Calculated properties

antiperovskite Lu3AlC, using the Lu3TlC cell parameters
functional: r²SCAN
remark: without LO-TO splitting
highest optical phonon frequency at Γ: 398 cm⁻¹

Bi2 In1 Sb1 Te6 (space group #6)
functional: r²SCAN0
calculated E_g (direct): 1.715 eV

Cr1 Cs1 S2 (space group #71), spin-unpolarized
functional: TM
N(E) within ~0.4 eV of E_F: 0.856 states/eV per atom

Ce1 Ga1 (space group #63), -1% equibiaxial strain in (001)
functional: rMS-RPBEl
net magnetization: 0.55 μB/atom

SrCaNi4F12 (space group C2/m), +1% biaxial strain in the (001) plane
functional: GGA-PBEsol
maximum atom-resolved spin moment: 1.693 Bohr magnetons
energy difference ΔE with respect to the unstrained lattice: 0.560 meV atom⁻¹
mean biaxial stress (tension positive): 0.969 GPa

dicobalt boride (Co2B) (space group #140), ferromagnetic (001) planes stacked antiferromagnetically
functional: AM05
net magnetization: 0.00 μB/atom
measured: Co2B (Al2Cu type, I4/mcm): saturation moment per atom 0.507 μB (bulk magnetic measurements)

Au1 In1 Pd4 (space group #12)
functional: PET-OMAD-S (machine-learned potential)
lowest q = 0 optical phonon frequency ν_opt (minus sign if imaginary): 97.35 cm⁻¹

Y2Ni3SnGe4 (space group P-4m2), on the lattice of Y2Ni3AlGe4
functional: HSE
N(E) within ~0.2 eV of E_F: 0.246 states/eV per atom

Hf1 O6 Pt1 Sr2 (space group #225)
functional: GGA-PBEsol
formation enthalpy: -2.50 eV atom⁻¹

Al4 C4 Fe1 Mn1 Mo6 (space group #8), [010] axis strained uniaxially by +1.6%
functional: GGA-PBEsol
net magnetization: 0.14 μB/atom

U3O8 (space group Cmmm), +1.5% biaxial strain in the (010) plane
functional: GGA-PBEsol
maximum distance from U to its first-shell neighbors: 2.326 angstrom
strain along the (010) plane normal: -0.809 %

1T-palladium ditelluride, +3% equibiaxial strain in (10-10)
functional: HSE
N(E) within ~0.2 eV of E_F: 0.368 states/eV per atom
Fermi-surface average of v_F: 6.376 10⁵ m/s
energy difference ΔE with respect to the unstrained lattice: 12.79 meV atom⁻¹
mean biaxial stress (tension positive): 2.561 GPa

In1 Pt2 (space group #225), under 15 GPa pressure
functional: RPA@r²SCAN
enthalpy difference with respect to the P63/mmc structure: 509.9 meV atom⁻¹

MoN (space group Pnma), -2.4% uniaxial strain along [001], other dimensions held
functional: GGA-PBEsol
calculated bandgap: 0.00 eV
measured: unstrained MoN (hexagonal, ordered, P63mc): band gap 0 eV (a metal, no gap)

Al3 Co4 Ni2 (space group #164)
functional: r²SCAN
elastic tensor component C13: 70.34 GPa
elastic tensor component C33: 376.8 GPa
elastic tensor component C44: 59.25 GPa
maximum atom-resolved spin moment: 1.538 Bohr magnetons
Voigt-Reuss-Hill Poisson ratio ν_VRH: 0.321
v_L (polycrystal): 6.194 km s⁻¹

Mn1 Sb2 Sr1 (space group #129)
functional: EV93
maximum atom-resolved spin moment: 3.878 Bohr magnetons
measured: Mn1 Sb2 Sr1 (orthorhombic Pnma): ordered moment 3.8 μB (for Mn, neutron diffraction)

Sr2Ag2PtO2Se2 (space group I4/mmm)
functional: SOGGA11
atomic volume: 19.5 Å³ per atom

C18H4F4N4S4 (space group #2), under 2 GPa pressure
functional: HSE06+D3
atomic volume: 11.1 Å³ per atom
measured: C18H4F4N4S4 (P-1) at ambient pressure: volume 12.15 Å³/atom (93 K, diffraction)

As1 Ga5 Sb2 Te3 (space group #25)
functional: r²SCAN+SOC
remark: doubtful: it includes the strain energy of another functional's geometry
formation enthalpy: -0.33 eV atom⁻¹

Co1 Pd3 Sn4 (space group #164)
functional: BLYP
remark: doubtful: it includes the strain energy of another functional's geometry
formation enthalpy: -0.23 eV atom⁻¹

C5H5Cl3Ti (space group P21/m), at 0.5 GPa
functional: r²SCAN
hole eff. mass (directional harmonic avg.): 3.545 m0

VNiAs (space group Pnma)
functional: PBEsol+SOC
calculated bandgap: 0.00 eV

C12H12N2Te2 (space group #2), under 1 GPa pressure
functional: HSE06+D3(BJ)
remark: doubtful: the cell isn't fully relaxed
atomic volume: 10.4 Å³ per atom
measured: C12H12N2Te2 (P-1) at ambient pressure: volume 11.63 Å³/atom (93 K, diffraction)

Ba4 O10 Zr3 (space group #139), under 8 GPa pressure
functional: GAM
remark: doubtful
hole eff. mass (directional harmonic avg.): 1.641 m0

Cr1 Mo2 O8 (space group #164), using the WMo2O8 cell parameters
functional: LDA
N(E) within ~0.4 eV of E_F: 0.299 states/eV per atom
spin polarization around the Fermi energy: 99.01 %
maximum atom-resolved spin moment: 1.521 Bohr magnetons

Ga4 Ti3 (space group #71), [100] axis strained uniaxially by -1%
functional: PET-OMAD-S (machine-learned potential)
energy difference ΔE with respect to the unstrained lattice: 0.581 meV atom⁻¹
σ (uniaxial, tension positive): -1.184 GPa

carbon diselenide (CSe2) (space group #136), under 2 GPa pressure
functional: LDA
lowest q = 0 optical phonon frequency ν_opt (minus sign if imaginary): 46.57 cm⁻¹

Hf1 Zr7 (space group #71)
functional: GGA-PBEsol
atomic volume: 22.2 Å³ per atom

BaY2S2 (space group I4/mmm)
functional: SevenNet-l3i5 (machine-learned potential)
remark: doubtful: it relaxed to a cell whose proportions differ from the given one's by over 8%
elastic tensor component C11: -355.7 GPa
elastic tensor component C12: 504.8 GPa
elastic tensor component C13: 31.16 GPa
elastic tensor component C33: 84.57 GPa
elastic tensor component C44: -3.91 GPa

Ge3 Ir7 Si1 (space group #187)
functional: r²SCAN+D3(BJ)-ATM
atomic volume: 15.1 Å³ per atom

Al1 Cr2 In1 O8 (space group #164)
functional: MS-PBEl
remark: doubtful
CBM effective mass: 2.29 m0

Ga3 N8 Sc5 (space group #65)
functional: HSE
atomic volume: 10.7 Å³ per atom